lead-tin yellow type I (Pb2SnO4) (P42/mbc): theory against experiment

Lattice constant c: expt.: 6.31 Å (PbPb2O4 type); 6.3 Å (powder) | calculated: PBE 6.481 Å
Lattice constant a: expt.: 8.72 Å (Pb3O4 type); 8.74 Å (PbPb2O4 type); 8.728 Å (tetragonal description, ambient phase, single crystal, single-crystal X-ray diffraction) | calculated: PBE 8.924 Å